compound  symmetry  system  theory  calculated electronic band gap [eV]  observed
ZnSnAs$_{2}$ (zinc tin arsenide)  P-4m2  -  hybrid DFT (HSE06)  0.51  ZnSnAs2 (chalcopyrite, I-42d): band gap = 0.73 eV (at Γ)
ScNbO$_{4}$ (scandium niobate)  Cmc2$_{1}$  biaxially strained by +2.4% in the (001) plane, cell otherwise fixed  HSEsol  4.35  ScNbO4 (P2/c): optical gap = 4.8 eV (from a fit with excitons, not a Tauc plot, at room temperature, by diffuse reflectance, on a powder)